SiGe (Pmm2, #25)
functional: GFN1-xTB (tight binding)
bulk elastic modulus: 76 GPa

niobium nitride (P63mc, #186)
functional: LDA
remark: doubtful: it includes the strain energy of another functional's geometry
energy relative to the P63/mmc (form 1) phase: 291.4 meV/atom

HfTi3CN (Amm2, #38), [100] axis strained by -3%, remaining dimensions unchanged
functional: GGA-PBEsol
average nearest-neighbor distance ⟨dNN⟩: 2.082 Å
distance from carbon to the closest atom in its first coordination shell: 2.061 Å
first-shell C bond distance (max.): 2.210 Å

tetragonal BaO2 (I4/mmm), -1.5% uniaxial strain along [110]
functional: r²SCAN
harmonic mean of the directional hole effective masses: 2.882 m_0
strain energy: 1.669 meV/atom
stress along the uniaxial loading direction (positive for tension): -2.203 GPa

ZnInGaTe4 (C2, #5), +3% (001) biaxial strain, out-of-plane dimension fixed
functional: LAK
harmonic mean of the directional hole effective masses: 0.277 m_0

Ga2AlN3 (Immm), -2% uniaxial strain along [100]
functional: GGA-PBEsol
computed E_gap: 1.19 eV
measured: Ga2AlN3 (alloy, P63mc): band gap 4.09 eV (film, photoluminescence peak)

Zn2SSe (P3m1, #156), pressure: 2 GPa
functional: GGA-PBEsol
minimum optical phonon frequency ω_min at the Γ point (imaginary modes negative): 57.15 cm^-1
ε∞ (isotropic average): 6.581

Ge3Si5 (Cm)
functional: HSE06@PBE
computed direct band gap: 1.029 eV

Co3PtSi4 (R3)
functional: WC
remark: doubtful: it includes the strain energy of another functional's geometry
E_f: -0.56 eV/atom

VMo2CrN4 (P-6m2)
functional: LDA
DOS near EF (about ±0.2 eV): 0.448 states/eV per atom

SbAlPAs (P3m1, #156)
functional: SevenNet-0 (machine-learned potential)
E_f: -0.20 eV/atom

WV2MoO10 (P-4, #81), [100] axis strained by +2%, remaining dimensions unchanged
functional: LDA+U
computed E_gap: 1.42 eV

Na2CrFeF6 (C2/m, #12), -3% (001) biaxial strain, out-of-plane dimension fixed
functional: CHGNet 0.3.0 (machine-learned potential)
strain energy: 7.293 meV/atom
average in-plane normal stress (+ tensile, − compressive): -3.436 GPa

Ti3Ag (Pm-3n)
functional: LDA (VWN)
remark: doubtful: the average over energy may be far from the value at the Fermi level itself, and can even change the other way
DOS near EF (about ±0.2 eV): 1.267 states/eV per atom

Na6NI3 (Fm-3m)
functional: optB88-vdW
CBM effective mass: 0.21 m_0

MgGeN2 (P3m1), +1% biaxial strain in the (0001) plane
functional: PET-OMAD-S (machine-learned potential)
strain energy: 2.230 meV/atom
average in-plane normal stress (+ tensile, − compressive): 2.897 GPa

sodium bismuth sulfide (R-3m, #166)
functional: GGA-PBEsol
volume per atom: 23.4 Å^3/atom

B2NP (Cm, #8)
functional: GGA-PBEsol
harmonic mean of the directional hole effective masses: 0.391 m_0

2H-gallium phosphide, (0001) plane strained biaxially by -0.75%
functional: LDA
CBM effective mass: 0.30 m_0
measured: unstrained GaP (zincblende, F-43m): electron mass 0.34 m_e

K2SrCdSb2 (Pmc21, #26)
functional: GGA-PBEsol
volume per atom: 32.7 Å^3/atom

InGaS2 (P-6m2)
functional: LDA
remark: doubtful: it includes the strain energy of another functional's geometry
E_f: -0.64 eV/atom

MgSnO3 (R3c), -1% uniaxial strain along [0001]
functional: GGA-PBEsol
minimum optical phonon frequency ω_min at the Γ point (imaginary modes negative): 189.0 cm^-1

Co3AgCuIn (P3m1, #156)
functional: MACE-MPA-0 (machine-learned potential)
volume per atom: 13.9 Å^3/atom

Li2TaTe2 (P-4m2, #115)
functional: GGA-PBE
E_f: -0.20 eV/atom